According to PBEsol+U+D3(BJ)-ATM, Ga2ZnTe2Se2 (C2, monoclinic) has a calculated electronic band gap of 0.83 eV.
According to r2SCAN+rVV10, IrTiSi (Pnma, orthorhombic) has a calculated electronic band gap of 0.00 eV.
At the LDA level, Sn2C3Si3 (R3m, rhombohedral) shows a calculated electronic band gap of 0.00 eV.
According to HLE17, wurtzite CdS (P63mc) has a calculated electronic band gap of 2.23 eV. Experimentally, CdS (P63mc) has a band gap of 2.4 eV (bulk).
At the HSE06 level, chalcopyrite MgGeP2 shows a calculated electronic band gap of 2.12 eV. When MgGeP2 (sphalerite, F-43m) is measured, the band gap is 2.0 eV.
At the rev-vdW-DF2 level, AuZn (P-6m2) (on the lattice of AuAl) shows a calculated electronic band gap of 0.00 eV. When unstrained AuZn (CsCl type, Pm-3m) is measured, the band gap is 0 eV (a metal, no gap).
According to RS-DDH, Au3AgBr3I (Cm, monoclinic) has a calculated electronic band gap of 3.83 eV.
At the HSE06 level, hexagonal ZnTe (P6_3mc, hexagonal) (sheared by +1.8% between the [1-100] and [11-20] axes) shows a calculated electronic band gap of 2.22 eV. Experiment gives ZnTe (P63mc) a band gap of 2.3 eV (nanostructure, micro-photoluminescence of single nanowires at room temperature).
At the HISS level, ZnAg2GeSe2Te2 (C2, monoclinic) shows a calculated electronic band gap of 1.00 eV.
According to r²SCAN, Pt2Pd3Mg (P-3m1, trigonal) (lattice fixed to that of MgPd3Ag2) has a calculated electronic band gap of 0.00 eV.
According to HSE06, GaTi2Ge3 (Amm2, orthorhombic) (biaxially strained by +2.4% in the (001) plane, cell otherwise fixed) has a calculated electronic band gap of 0.00 eV.
According to TASK, Sr2H4Se3S (Cm) has a calculated electronic band gap of 4.67 eV.
According to rev-vdW-DF2, GeSi8C (R3m) (on the lattice of SnSi8C) has a calculated electronic band gap of 0.00 eV.
At the PBEsol level, PdLaAs (I4_1md, tetragonal) shows a calculated electronic band gap of 0.00 eV.
According to HSE12, ordered Cs0.5Na0.5H2N (Pm, monoclinic) has a calculated electronic band gap of 3.20 eV.
At the LDA+SOC level, BeTe (F-43m) (+1% uniaxial strain along [001], other dimensions held) shows a calculated electronic band gap of 1.56 eV. Experimentally, unstrained BeTe (zincblende, F-43m) has a band gap of 2.7 eV.
According to HSE06, Be2Cd2ZnHgS6 (Cm) (+0.75% shear strain between [100] and [010]) has a calculated electronic band gap of 2.35 eV.
At the HISS level, SnIn2CaO6 (R3, rhombohedral) (+1.5% biaxial strain parallel to (10-10)) shows a calculated electronic band gap of 4.18 eV.
At the r2SCAN0 level, CaNaAsO4 (I-4, tetragonal) shows a calculated electronic band gap of 6.35 eV.
According to r²SCAN, FeLaO3 (Imma, orthorhombic) has a calculated electronic band gap of 0.00 eV.
According to GW (G0W0 from HSE06), Ga2SnTe (I-42d) has a calculated electronic band gap of 0.86 eV.
At the PBE0 level, Al2Se3 (Cc, monoclinic) shows a calculated electronic band gap of 3.60 eV. In experiments on it, the band gap is 3.1 eV (α, monoclinic).
According to HSE06, AlGaCuAu (Cmme, orthorhombic) (lattice fixed to that of IrCuGaAl) has a calculated electronic band gap of 0.00 eV.
According to HSE06, InAu2 (Cmcm, orthorhombic) (lattice fixed to that of Li2In) has a calculated electronic band gap of 0.00 eV.
According to HSE06, LaAgPdIn (R3m) has a calculated electronic band gap of 0.00 eV.
According to r2SCAN0, SrHfF6 (R-3m) has a calculated electronic band gap of 10.21 eV.
According to r2SCAN+D3(BJ)-ATM+SOC, HfMo2VC4 (I4/mmm) has a calculated electronic band gap of 0.00 eV.
According to evGW@r2SCAN, Ga6InAs7 (I-4m2, tetragonal) has a calculated electronic band gap of 1.27 eV.
At the PBEsol level, In3AlNP3 (Cm, monoclinic) (sheared by +3.6% between the [100] and [010] axes) shows a calculated electronic band gap of 0.00 eV.
At the HISS level, Zr2MoN (Immm) shows a calculated electronic band gap of 0.00 eV.
According to DD-r2SCANH, ferroelectric TaLiO3 (R3c, rhombohedral) (+1.5% biaxial strain parallel to (0001)) has a calculated electronic band gap of 5.87 eV. Measurements on unstrained TaLiO3 (R3c) find a band gap of 4.7 eV.
At the HISS level, ordered ZnSn0.5Si0.5As2 (I-42m, tetragonal) (under 1.5 GPa) shows a calculated electronic band gap of 1.16 eV.